DFT results

We ran PBEsol+SOC on ordered Ba$_{0.5}$Sr$_{0.5}$TiO$_3$ (R3m) (+1% (0001) biaxial strain) and found that its calculated smallest direct gap is 2.178 eV. As measured, Ba0.5Sr0.5TiO3 (alloy, Pm-3m) has a smallest direct gap of 3.96 eV (film, optical transmittance).
We ran DFT-PBEsol on Ge1 H2 Mg2 O5 (Imm2) (using the Mg$_2$H$_2$SiO$_5$ cell parameters) and found that its calculated smallest direct gap is 4.053 eV.
We ran DFT-HSE06 on Al1 O6 Sc1 Y2 (P-6m2) and found that its calculated smallest direct gap is 4.879 eV.
When InGaS2 (P-3m1) (+1.5% biaxial strain in the (0001) plane) is calculated with HSE06@PBE, the calculated smallest direct gap is 1.472 eV.